Compound, Symmetry, Case, experiment, Functional, Remark, Result
SnGe3Se3Te, "R3m, #160", "Sb incorporated on the Sn sublattice (Sb_Sn), 1 in 4", -, PET-MAD-S 1.6 (machine-learned potential), -, substitutional energy 0.92 eV
BaPdNiGa, "R3m, #160", -, -, optPBE-vdW, -, "near-Fermi-level density of states (DOS, window half-width ≈ 0.4 eV) 0.550 states/eV per atom"
CaAuBiSe3(010) surface, "P2_1/m, #11", 8.1 Å film, -, HSE06, -, conduction band minimum below the vacuum level 3.64 eV
Ti3Sn, "Pm-3m, #221", "Mo incorporated on the Sn sublattice (Mo_Sn), 1 in 8", -, r2SCAN, -, substitutional energy 1.20 eV
Pd3Au4Cu(010) surface, "C2/m, #12", 10.0 Å film, -, vdW-DF3-opt1, -, electron work function 5.48 eV
Ca2Cu4GeAs3, "C222, #21", "P incorporated on the As sublattice (P_As) (4-fold site), 1 in 9", -, HSE06, -, "near-Fermi-level density of states (DOS, window half-width ≈ 0.4 eV) 0.217 states/eV per atom"
Ag2FeGeSe4, "Pmn2_1, #31", "neutral Ge self-interstitial (Ge_i), 32-atom cell", -, PBE0, doubtful, theoretical largest eigenvalue gap in the neighborhood of the Fermi level 0.224 eV; theoretical HOMO-LUMO gap 0.000 eV; total spin moment m_s of the cell 0.500 μ_B; highest spin moment of any atom 3.431 μ_B
SrMoGeO5, "C2/c, #15", "neutral vacant O site (Va_O) (site 1 of 3), 32-atom cell", -, HISS, -, theoretical largest eigenvalue gap in the neighborhood of the Fermi level 0.486 eV; theoretical HOMO-LUMO gap 0.486 eV; total spin moment m_s of the cell 10 μ_B; highest spin moment of any atom 1.844 μ_B
Hf5Al11, P4mm, "Ni substituting for Al (site 2 of 7), 1 in 22", -, HSE12, -, "near-Fermi-level density of states (DOS, window half-width ≈ 0.4 eV) 0.274 states/eV per atom"
BaAlSnH(11-20) surface, "P3m1, #156", 4.6 Å film, -, r2SCAN, -, γ_surf 0.75 J m⁻²
L10 AuCu, "P4/mmm, #123", "Zn incorporated on the Cu sublattice (Zn_Cu), 1 in 16", -, r²SCAN+rVV10, -, "near-Fermi-level density of states (DOS, window half-width ≈ 0.4 eV) 0.273 states/eV per atom"
cuprite (Cu2O), -, "(311) slab, 7.6 Å film", "Cu2O (cuprite, Pn-3m): electron affinity 3.2 eV", r²SCAN+D4, -, conduction band minimum below the vacuum level 5.19 eV